First-principles data

According to DFT-LDA, ordered In0.5Ga0.5P (space group No. 160) (keeping the InGaAs2 lattice) has a bulk modulus of 44 GPa.
At the DFT (PBEsol) level, CoPb (space group No. 221) shows a bulk modulus of 104 GPa.
According to PBE+D3(BJ), NbSSe (space group P-3m1) has a bulk modulus of 54 GPa.
At the rVV10 level, AlN (space group No. 187) shows a bulk modulus of 92 GPa. Experiment gives AlN (P63mc) a bulk modulus of 200 GPa (polycrystal, ultrasonic).
At the PET-MAD-S 1.6 (machine-learned potential) level, Zr2AuCuSi4 (space group P-4m2) shows a bulk modulus of 122 GPa.
According to DFT (PBE), InBAsSb (space group No. 160) has a bulk modulus of 62 GPa.
According to PET-OMat-S (machine-learned potential), CoRu3AgCd3 (space group No. 99) has a bulk modulus of 103 GPa.
According to SevenNet-l3i5+D3(BJ) (machine-learned potential), 1T-HfSe2 has a bulk modulus of 39 GPa.
At the PBE+D3(BJ) level, ZrSSe (space group No. 156) shows a bulk modulus of 38 GPa.
At the MACE-MPA-0 (machine-learned potential) level, Pd4SiGe3 (space group Pm) shows a bulk modulus of 116 GPa.
According to DFT-LDA, Ti2ZrS6 (space group No. 164) has a bulk modulus of 48 GPa.
At the DFT-LDA level, ZrNb3O8 (space group Cmmm) shows a bulk modulus of 254 GPa.
At the PET-MAD-S 1.6+D3(BJ) (machine-learned potential) level, Mo4S3Se4Te (space group Cm) shows a bulk modulus of 43 GPa.
According to SevenNet-0 (machine-learned potential), VZrCN (space group R3m) has a bulk modulus of 239 GPa.
According to PET-OMat-S (machine-learned potential), Sc2InGaAl2N6 (space group No. 1) has a bulk modulus of 186 GPa.
According to PET-OMat-S (machine-learned potential), PtIrGeSi (space group No. 31) has a bulk modulus of 180 GPa.